| Compound | Space group | Theory | Remark | Highest-frequency Γ mode without LO–TO splitting [cm-1] | measured |
|---|---|---|---|---|---|
| cubic YOF | F-43m | DFT (r2SCAN) | without LO-TO splitting | 434 | - |
| BaSn2IF5 | Pmma | r2SCAN+rVV10 | has imaginary modes; without LO-TO splitting | 467 | - |
| SrMnPtO6 | P312 | DFT (r2SCAN) | without LO-TO splitting | 673 | - |
| Mg2SiO4 | Fd-3m | DFT (r2SCAN) | without LO-TO splitting | 833 | highest zone-centre phonon 837 cm⁻¹ (spinel, powder, micro-Raman) |
| YVF7 | P21/c | r2SCAN+U | without LO-TO splitting | 718 | - |
| SrHfSiO5 | C2/c | DFT (r2SCAN) | has imaginary modes; without LO-TO splitting | 966 | - |
| SrCu(SeO3)2 | C2/c | DFT (r2SCAN) | without LO-TO splitting | 858 | - |
| MgScGaO4 | Imma | DFT (r2SCAN) | without LO-TO splitting | 711 | - |
| KPd2O3 | R-3m | DFT (r2SCAN) | without LO-TO splitting | 551 | - |
| Cu3NbTe3Se | R3m | r2SCAN+rVV10 | without LO-TO splitting | 300 | - |
| SrCa2O3 | P-3m1 | DFT (r2SCAN) | without LO-TO splitting | 503 | - |
| CuC4ONH7Cl | C2/m | r2SCAN+rVV10 | without LO-TO splitting | 3145 | - |
| β-CoB4O7 | - | r2SCAN+U | without LO-TO splitting | 1186 | - |
| BaInIO6 | P312 | DFT (r2SCAN) | without LO-TO splitting | 693 | - |
| NaSbF4 | P21/c | r2SCAN+rVV10 | without LO-TO splitting | 573 | - |
| Ba2TaAs3 | Cmcm | r2SCAN+rVV10 | without LO-TO splitting | 256 | - |
| CaMn3O(PO4)3 | P21/m | r2SCAN+U | without LO-TO splitting | 1193 | - |
| Ba3SnS5 | I4/mcm | r2SCAN+rVV10 | has imaginary modes; without LO-TO splitting | 399 | - |
| Mg3Al14O24 | Cm | DFT (r2SCAN) | without LO-TO splitting | 878 | - |
| CuZnGe2O6 | C2/c | DFT (r2SCAN) | has imaginary modes; without LO-TO splitting | 820 | - |
| Rb3YF6 | Fm-3m | DFT (r2SCAN) | has imaginary modes; without LO-TO splitting | 505 | - |
| CaZnO2 | Pna21 | DFT (r2SCAN) | without LO-TO splitting | 563 | - |
| Rb2LiVO4 | Cmc21 | DFT (r2SCAN) | without LO-TO splitting | 889 | - |
| Cd4BeSe5 | I-4 | r2SCAN+rVV10 | without LO-TO splitting | 446 | - |
| cubic In2Ge2O7 | - | DFT (r2SCAN) | without LO-TO splitting | 818 | - |
| CuGeAsSe | R3m | DFT (r2SCAN) | without LO-TO splitting | 287 | - |
| Ba5(BO3)3Cl | C2221 | DFT (r2SCAN) | without LO-TO splitting | 1270 | - |
| Hf3GaC2 | P63/mmc | DFT (r2SCAN) | without LO-TO splitting | 624 | - |
| SrCaCr2O8 | I-4m2 | DFT (r2SCAN) | without LO-TO splitting | 943 | - |
| Mg6ZnCoO8 | P4/mmm | r2SCAN+U | without LO-TO splitting | 625 | - |
| huntite-type ErAl3(BO3)4 | - | DFT (r2SCAN) | without LO-TO splitting | 1347 | - |
| Rb2Zn3S4 | Ibam | DFT (r2SCAN) | without LO-TO splitting | 337 | - |